Simulation summary

## Co4AgCu3 [I4/mmm], +1.6% uniaxial strain along [001]
optB86b-vdW results
calculated band gap: 0.00 eV

## Pb$_{3}$Se$_{2}$Te [P-3m1], -0.75% (0001) biaxial strain
DFT (PBEsol) results
calculated direct band gap: 0.301 eV

## Nb$_{2}$LaCuO$_{7}$ [I-4m2]
DFT (PBEsol) results
remark: doubtful
electronic density of states near the Fermi level (within about 0.4 eV): 0.178 states/eV per atom

## Zn$_{4}$Cd$_{4}$STe$_{7}$ [Cm], -2% (100) biaxial strain
DFT (PBE) results
lattice parameter along the a axis: 19.61 Å
unit cell dimension b: 4.365 Å
c-axis length: 14.60 Å
crystal density: 5.518 g cm⁻³
average distance from each atom to its closest neighbor: 2.643 Å
shortest Zn–neighbor distance in the first coordination shell: 2.417 Å

## InYAl2N4 [P-42m]
SevenNet-0 (machine-learned potential) results
K$_{0}$: 146 GPa

## SnSi$_{5}$C$_{6}$ [P3m1]
DFT (PBEsol) results
m$_{h}$* (harmonic average over directions): 0.608 m_0

## rutile tin dioxide
LDA+U results
shear modulus (VRH average): 74.71 GPa
Hill-averaged Young's modulus: 198.0 GPa
elastic constant C$_{11}$: 209.3 GPa
elastic constant C$_{12}$: 172.7 GPa
elastic constant C$_{13}$: 144.8 GPa
observed: shear modulus 101.8 GPa (single crystal, average of measured elastic constants), Young's modulus 263 GPa (298 K), C11 261.7 GPa (single crystal), C12 177.2 GPa (single crystal), C13 155.5 GPa (single crystal)

## Co$_{12}$Tm$_{2}$P$_{7}$ [P-6]
DFT (PBE) results
lattice parameter along the a axis: 8.980 Å
c-axis length: 3.564 Å

## Pd2Si [I4/mmm]
PW91 results
electronic density of states near the Fermi level (within about 0.2 eV): 0.422 states/eV per atom
Fermi-surface average of v$_{F}$: 7.134 10⁵ m/s
orientationally averaged unscreened plasma frequency: 6.772 eV
ab-plane unscreened plasma frequency: 5.934 eV
c-axis Drude plasma frequency: 8.195 eV
direction-averaged resistivity scaling figure of merit (ρ$_{0λ}$): 10.19 10⁻¹⁶ Ω m²
observed: Pd2Si (P-62m): plasma energy 2.8 eV (Drude fit to optical constants)

## In$_{2}$AsP [P-4m2], -2.4% (001) biaxial strain
PET-OMAD-S (machine-learned potential) results
remark: without LO-TO splitting
top zone-centre optical mode: 307 cm⁻¹

## As$_{2}$Sb$_{2}$S$_{3}$Te$_{2}$Se, sheet
DFT (PBEsol) results
remark: doubtful
electron affinity: 4.30 eV

## zinc oxide [P4$_{2}$/mnm], +0.5% (001) biaxial strain
PW91 results
calculated direct band gap: 0.957 eV
observed: unstrained ZnO (P63mc): band gap 3.4 eV

## TiGeSi4N8 [F-43m]
GFN1-xTB (tight binding) results
lowest zone-center optical phonon frequency (negative if imaginary): 201.3 cm⁻¹

## Tl3Mg [P63/mmc], +1.5% uniaxial strain along [11-20]
WC results
calculated band gap: 0.00 eV

## TaScBa$_{2}$S$_{6}$ [R-3]
DFT (PBE) results
remark: doubtful
m$_{h}$* (harmonic average over directions): 0.339 m_0

## Al$_{3}$Ni$_{2}$Ti [P-3m1]
DFT (PBEsol) results
electronic density of states near the Fermi level (within about 0.2 eV): 0.829 states/eV per atom